Simulation summary

In experiments on undoped WMoS4 (alloy, P63/mmc), the band gap is 1.4 eV (photoluminescence at ambient conditions).
Task: estimate the HSE06+D3(BJ) result for a neutral sulfur-on-tungsten antisite defect in WMoS$_{4}$ in P-6m2, No. 187 (periodic cell with 24 atoms) (remark: doubtful).
Answer: calculated widest gap near the Fermi level 0.351 eV

Task: estimate the HSE06 result for VSn$_{2}$ in P6$_{4}$22, No. 181.
Answer: density of states within about 0.2 eV of the Fermi level 0.251 states/eV per atom, spin polarisation near the Fermi level -39.99 % and largest spin moment on one atom 1.415 μB

Q: What does optB88-vdW give for a neutral palladium-on-selenium antisite defect in padmaite (PdBiSe) (24-atom simulation cell, with respect to the elemental phases) (remark: doubtful: it includes the strain energy of another functional's geometry)?
A: The defect formation energy is 1.19 eV.

Q: What does r2SCAN+rVV10 give for a (100) slab of SrPb$_{2}$F$_{6}$ in Immm, No. 71 (8.3-Å-thick slab)?
A: The calculated band gap is 5.14 eV.

Q: What does PET-OMat-S (machine-learned potential) give for a (11-20) slab of LaPdAuAg in R3m, No. 160 (11.5-Å-thick slab)?
A: The surface energy is 0.84 J/m².

Task: estimate the HSE06 result for Al$_{3}$BN$_{2}$P$_{2}$ in P3m1, No. 156.
Answer: density of states within about 0.2 eV of the Fermi level 0.018 states/eV per atom

Q: What does HSE06 give for a (001) slab of TaW$_{5}$Mo$_{6}$ in Immm, No. 71 (6.7-Å-thick slab) (remark: doubtful: it includes the strain energy of another functional's geometry)?
A: The surface energy is 3.64 J/m².

Task: estimate the PBEsol result for Sc$_{4}$NiPt$_{3}$Cu$_{4}$Sn$_{4}$ in P-43m, No. 215.
Answer: density of states within about 0.4 eV of the Fermi level 0.364 states/eV per atom and energy of mixing from ScPtCuSn and ScNiCuSn in the F-43m structure 1.199 meV/atom

Q: What does HISS give for the (001) surface of CaPd4P2 in P42/mnm (7.4 Å film) (remark: doubtful: it includes the strain energy of another functional's geometry)?
A: The surface energy is 1.33 J/m².

Task: estimate the MVS result for hexagonal AgAl2PtTi2 in #187.
Answer: calculated band gap 0.00 eV

Task: estimate the PBEsol+DMFT result for Y$_{2}$Co$_{5}$Ni$_{5}$ in Pmmm, No. 47.
Answer: largest lasting moment of a d shell in the paramagnet 0.796 μB and largest instantaneous moment of a d shell 1.609 μB

Experimentally, As2Se3 (phase not stated) has an electron mass of 0.36 m_e.
Task: estimate the LDA result for As$_{2}$Se$_{3}$ in P-3m1, No. 164 (remark: doubtful: the gap is so narrow that the bands may be inverted).
Answer: mean electron mass 0.10 electron masses

Task: estimate the r2SCAN+D3(BJ) result for In$_{4}$TeSe$_{2}$S in Pm, No. 6.
Answer: mean electron mass 0.14 electron masses

Task: estimate the SOGGA result for a (10-10) film of KCoCl3 (about 12 Å thick (on the ordered crystal's own axes), with Na for the outermost K).
Answer: work function 5.11 eV

Task: estimate the vdW-DF-C09 result for a neutral lanthanum interstitial in La$_{13}$Zn$_{2}$ in P-1, No. 2 (periodic cell with 30 atoms).
Answer: density of states within about 0.4 eV of the Fermi level 1.352 states/eV per atom

Q: What does r2SCAN give for ZrFeOs2B2 in Cmmm?
A: The density of states within about 0.4 eV of the Fermi level is 0.471 states/eV per atom, the spin polarisation near the Fermi level is -20.46 % and the largest spin moment on one atom is 2.195 μB.

Q: What does r2SCAN give for In$_{12}$C$_{2}$PN$_{3}$ in P1, No. 1?
A: The volume is 18.4 Å³ per atom.

Q: What does optB88-vdW give for hafnium on the lanthanum site (site 2 of 2) in La$_{6}$RuIr$_{2}$Rh in R3, No. 146 (1 out of 18) (remark: doubtful: it includes the strain energy of another functional's geometry)?
A: The substitution energy is 0.14 eV.

Q: What does r2SCAN give for La$_{8}$P$_{8}$Se$_{7}$S in Pm, No. 6?
A: The energy of formation is -1.80 eV per atom.

Q: What does PBEsol give for a neutral potassium monovacancy in K$_{2}$NaCrF$_{6}$ in Fm-3m, No. 225 (periodic cell with 30 atoms)?
A: The net spin moment of the cell is 8 μB and the largest spin moment on one atom is 2.318 μB.

Task: estimate the rMS-RPBEl result for the (010) surface of Ga2Al2AsSb3 in Cm (8.5 Å film).
Answer: calculated band gap 0.91 eV

Task: estimate the PBEsol result for germanium on the tellurium site in 2H-WTe$_{2}$ (1 out of 16) (remark: doubtful: it includes the strain energy of another functional's geometry).
Answer: substitution energy 1.66 eV

Task: estimate the PBEsol result for a (100) slab of Ti$_{2}$ZnAl$_{3}$ in Cmmm, No. 65 (5.8-Å-thick slab).
Answer: surface energy 1.99 J/m²

Q: What does r2SCAN+rVV10+SOC give for a neutral copper-on-aluminum antisite defect in IrCuAl$_{2}$ in Fm-3m, No. 225 (32-atom simulation cell, with respect to the elemental phases)?
A: The defect formation energy is 1.04 eV.

Task: estimate the r2SCAN result for a (11-20) slab of Sc$_{2}$SbSe in R-3m, No. 166 (9.9-Å-thick slab).
Answer: calculated band gap 0.00 eV

Q: What does HSE06 give for CsRbPdS$_{2}$ in Imm2, No. 44?
A: The calculated smallest direct gap is 2.724 eV.

Task: estimate the HISS result for an isolated sheet of NpO$_{2}$F$_{2}$ in R-3m, No. 166 (N = 2 layers).
Answer: electron affinity 5.58 eV

Task: estimate the PBEsol result for a (100) slab of La$_{2}$Cu$_{2}$O$_{5}$ in C2/m, No. 12 (6.1-Å-thick slab) (remark: doubtful).
Answer: work function 4.46 eV

Task: estimate the HSE06 result for a neutral Rh vacancy in Zr5Rh2Pt in Fmmm (32-atom cell).
Answer: density of states within about 0.4 eV of the Fermi level 0.793 states/eV per atom

Task: estimate the LDA result for a (100) slab of Ti$_{2}$In$_{5}$ in P4/mbm, No. 127 (14.9-Å-thick slab) (remark: doubtful: it includes the strain energy of another functional's geometry).
Answer: surface energy 1.44 J/m²

Q: What does HISS give for a neutral antimony-on-selenium antisite defect in Sb$_{6}$S$_{2}$Se$_{2}$Te$_{5}$ in P-1, No. 2 (periodic cell with 30 atoms)?
A: The density of states within about 0.4 eV of the Fermi level is 0.238 states/eV per atom.

Q: What does r2SCAN give for a (100)-cut slab of ZrVSb (approximately 8 Å thick, indexed in the ordered unit cell, with P on the outermost Sb sites) (remark: doubtful)?
A: The calculated band gap is 0.00 eV.